First-principles data

formula  symmetry  method  result  experimental value
DyAuGe  No. 186  MACE-MPA-0 (machine-learned potential)  average volume per atom 21.1 A^3/atom  volume = 20.46 Å³/atom (diffraction)
Mg₄SSeTe₂  No. 160  MACE-MPA-0 (machine-learned potential)  ΔHf -1.08 eV per atom  -